compound  space group  case  theory  remark  result  lab value
Mg2GeO4  Imma, #74  +2% strain applied along the [001] axis  rigid-ion Morse (force field)  without LO-TO splitting  maximum zone-center phonon frequency (no LO-TO splitting) 883 cm^-1  unstrained Mg2GeO4 (Fd-3m): highest zone-centre phonon = 777 cm⁻¹ (powder, Raman)
Cu2ZnGeSeS3  Cm  -  hybrid DFT (HSE06)  -  enthalpy of formation -0.56 eV atom⁻¹  -